DFT results

rVV10 predicts that a (001)-oriented rutile magnesium fluoride surface (P4<sub>2</sub>/mnm, #136) (4.6 Å thick) has a VBM depth below vacuum of 7.65 eV.

PBE predicts that a (11-20)-oriented GaAlNAs surface (P3m1, #156) (5.4 Å thick) has an EA of 4.64 eV.

HSE06 gives the (010) surface of In2GaAs2Sb (Cm) (8.6 Å film) an EA of 3.58 eV.

PBEsol predicts that Pb<sub>3</sub>SnS<sub>4</sub> (Cmmm, #65) has a ΔH<sub>f</sub> of -0.54 eV atom⁻¹.

PET-MAD-S 1.6 (machine-learned potential) gives a (11-20)-oriented Ti<sub>2</sub>Pt<sub>2</sub>GeSi surface (R3m, #160) (4.2 Å thick) a surface formation energy of 2.03 J m-2.

r2SCAN gives a (11-20)-oriented AlBAsSb surface (R3m, #160) (5.8 Å thick) (remark: doubtful: it includes the strain energy of another functional's geometry) a surface formation energy of 0.15 J m-2.

optB88-vdW gives a (100)-oriented SnSi<sub>2</sub>CGe<sub>2</sub> surface (Imm2, #44) (3.6 Å thick) a VBM depth below vacuum of 4.86 eV.

HSE06 predicts that GeSb<sub>2</sub>Se<sub>4</sub> (R3m, #160) has a calculated band gap E<sub>g</sub> of 0.46 eV.

PBE predicts that ordered Sc<sub>0.8</sub>In<sub>0.2</sub>N (I4/mmm, #139) has a ΔH<sub>f</sub> of -1.42 eV atom⁻¹.

PBEsol predicts that a (100) film of TaWGe2Si2 (about 8 Å thick (on the ordered crystal's own axes), with Pt for the outermost Ge) has a vacuum work function of 4.87 eV.

WC predicts that Fe<sub>3</sub>Pt<sub>4</sub>Ni<sub>5</sub> (Pmmm, #47) (remark: doubtful: it includes the strain energy of another functional's geometry) has a ΔH<sub>f</sub> of -0.15 eV atom⁻¹.

LDA predicts that a (001)-oriented Ti<sub>2</sub>MoSi<sub>6</sub> surface (C222, #21) (19.4 Å thick) (remark: doubtful: it includes the strain energy of another functional's geometry) has a surface formation energy of 2.30 J m-2.

PBEsol predicts that the (001) surface of LiCu2F5 (Cmcm) (14.6 Å film) has an average nearest-neighbor distance of 1.899 angstrom, a slab thickness between the outermost nuclei of 12.84 angstrom and a shortest interatomic distance d<sub>min</sub> of 1.797 angstrom.

WC gives the (110) surface of white tin (tin) (6.3 Å thick) a vacuum work function of 4.14 eV. Measurements on Sn (β (white tin), I41/amd) find a work function of 4.3 eV (photoelectric).

PET-OMat-S (machine-learned potential) predicts that NiCuZn<sub>2</sub> (Pmmm, #47) has a ΔH<sub>f</sub> of -0.17 eV atom⁻¹.

HSE06@PBE predicts that SnGeSi4N8 (Pm) has a calculated widest band gap in the vicinity of the Fermi level of 4.030 eV and a calculated gap between the highest occupied and lowest unoccupied levels of 4.030 eV.

PET-MAD-S 1.6 (machine-learned potential) gives Hg2SSe (Pmc21) a ΔH<sub>f</sub> of -0.24 eV atom⁻¹.

LDA predicts that In<sub>2</sub>Al<sub>5</sub>AsSb<sub>3</sub>P<sub>3</sub> (Cm, #8) has an electron band mass of 0.11 m0.

PBE predicts that MoGeSi (Pmn21) has a ΔH<sub>f</sub> of -0.30 eV atom⁻¹.

revPBE+D3(BJ)+SOC predicts that an ultrathin sheet of PbSiCS (R3m, #160) (layer number N = 1) has a cleavage energy of 0.35 J m-2.

r2SCAN predicts that V<sub>Si</sub> (q = 0) (site 7 of 9) in ordered Sn<sub>0.1</sub>Si<sub>0.9</sub> (Cm, #8) (supercell of 30 atoms) (remark: doubtful: a label or description may not fit the structure that was computed) has an average displacement of first-nearest-neighbor atoms away from the defect site of -0.564 angstrom and a maximum displacement of a host atom from its unrelaxed position of 1.956 angstrom.

PBEsol predicts that Bi<sub>Se</sub> in ordered ZnS<sub>0.5</sub>Se<sub>0.5</sub> (P-4m2, #115) (biaxial ε<sub>∥</sub> = -0.8% on (001), doping level 1/8) (remark: doubtful: the moment doesn't fit the electron count, so bands are partly filled on this k-mesh) has a total spin magnetic moment of the cell of 0.554 Bohr magnetons and a max. atomic spin moment m<sub>s</sub> of 0.141 Bohr magnetons.

PBEsol predicts that AlGaPAs (Pmc21) has an average distance between Ga and its 4 nearest neighbours of 2.412 angstrom.

rSCAN gives L12 PdPt<sub>3</sub> (remark: doubtful: it includes the strain energy of another functional's geometry) an alloy formation energy referenced to the Fm-3m phases of platinum and palladium of -24.28 meV atom⁻¹.

PBEsol gives the (100) surface of SrFe2O3 (Cmmm) (5.8 Å film) a total magnetic moment per atom of 1.11 μB/atom.

PBE gives P<sub>Ge</sub> in ordered Sn<sub>0.5</sub>Ge<sub>0.5</sub> (P6<sub>3</sub>mc, #186) (substituted fraction x = 1/24) a calculated gap between the highest occupied and lowest unoccupied levels of 0.000 eV.

rVV10 gives an ultrathin sheet of ordered Hf<sub>0.5</sub>Ti<sub>0.5</sub>Se<sub>2</sub> (C2/m, #12) (2 ML) a DOS near E<sub>F</sub> (about ±0.2 eV) of 0.199 states/eV per atom.

AM05 gives ordered TaAs<sub>0.5</sub>P<sub>0.5</sub> (P-6m2, #187) (remark: doubtful: it includes the strain energy of another functional's geometry) a ΔH<sub>f</sub> of -0.79 eV atom⁻¹.

LDA (VWN) predicts that a sheet of 3R-WS2 (R3m) (2 layers) has a calculated band gap E<sub>g</sub> of 1.31 eV. Experimentally, WS2 (R3m) has an optical gap of 2.02 eV (film, 1 layer, photoluminescence band centre).

LDA gives V<sub>W</sub> (q = 0) (site 2 of 2) in ordered W<sub>0.75</sub>Mo<sub>0.25</sub>Si<sub>2</sub> (P2/m, #10) (supercell of 24 atoms) a DOS near E<sub>F</sub> (about ±0.4 eV) of 0.117 states/eV per atom.

PET-OMat-S (machine-learned potential) gives a (010)-oriented Sn<sub>2</sub>Si<sub>3</sub>CGe<sub>4</sub> surface (Cm, #8) (3.9 Å thick) a surface formation energy of 0.59 J m-2.

SevenNet-0 (machine-learned potential) predicts that a (110)-oriented full-Heusler VCo<sub>2</sub>Si surface (8.0 Å thick) has a surface formation energy of 1.43 J m-2.